MnNbGa2 (Pmn21) by PET-OMat-S (machine-learned potential) (remark: not the ground state) -> shear modulus (VRH average) 43.56 GPa, Young's modulus (Voigt–Reuss–Hill average) 117.5 GPa
cubic plumbous fluoride by WC (remark: without LO-TO splitting) -> highest optical phonon frequency at Γ 251 cm-1 [experiment: highest zone-centre phonon 257 cm⁻¹ (300 K, Raman scattering)]